Calculated properties

With r²SCAN, we obtain for Ir8 Lu3 Mg1 Sc4 (No. 47) an electron-phonon resistivity at 300 K of 2.6 μΩ cm. With phonons at Γ and the response to a field (r²SCAN+rVV10), we obtain for Po1 Ra1 (No. 225) (temperature: 600, bands: hse06, carriers: electrons, doping: 19) an AMSET input static dielectric constant ε_0 of 11.5 and an effective polar-mode energy E_po of 13 meV. Calculations on Na3Li2Cu3Ti4O12 (P-1) with r²SCAN+U yield a formation enthalpy of -2.46 eV atom⁻¹. With r²SCAN, we obtain for Li1 Mg2 P1 Sb1 (No. 63) (wavelength: 1064, thickness: 10) a polarised reflectance contrast ΔR at 1064 nm of 89 points. Calculations on BeMo2O4 (Ima2) with r²SCAN+U yield a formation enthalpy of -2.13 eV atom⁻¹. With r²SCAN+rVV10, we obtain for As2 Ge1 Se4 (No. 166) an average volume per atom of 22.7 A^3/atom. With derived from AMSET without the carriers' screening of phonons (r²SCAN's bands fitted to HSE06's, with spin-orbit coupling), and from the phonons' Boltzmann equation (r²SCAN), we obtain for Ag2 Si1 Te4 Zn1 (No. 82) (temperature: 300) a peak p-type ZT at 600 K with the lattice thermal conductivity scaled from 300 K of 0.9. As measured, LiNbO3 (R-3c) has a volume of 10.29 Å³/atom (diffraction). With HSE, we obtain for paraelectric lithium niobate (No. 167) an average volume per atom of 10.5 A^3/atom. Calculations on MgCdCl4 (P2/m) (temperature: 300) with Boltzmann equation in the hybrid HSE06+D3 yield a HSE06-BTE ⟨κ_l⟩ at 300 K of 2.77 W/(m K), a phonon thermal conductivity κ_ph in the direction where it is lowest, from the Boltzmann equation with HSE06 at 300 K of 1.03 W/(m K), a lattice thermal conductivity anisotropy ratio κ_max/κ_min at 300 K (BTE, HSE06) of 4.01, an average phonon broadening relative to mode frequency at 300 K from the BTE with the HSE06 hybrid functional of 4.14 % and a coherence (tunnelling) conductivity normalised to total κ_L at 300 K (HSE06 + BTE) of 6.64 %. With r²SCAN, we obtain for Cs3 S3 Sc1 Se3 Y2 (No. 8) a crystal density of 4.43 g/cm³, an energy above the lowest-energy combination of other phases of 18 meV atom⁻¹ and a cohesive energy of the solid of 4.58 eV atom⁻¹. With r²SCAN, we obtain for Fe8Sn (R-3) a shear modulus of elasticity of 64 GPa and a Young's modulus of 170 GPa. Calculations on the (101) surface of Au3 Zr1 (No. 59) with r²SCAN+rVV10 yield a surface energy of 1.56 J/m².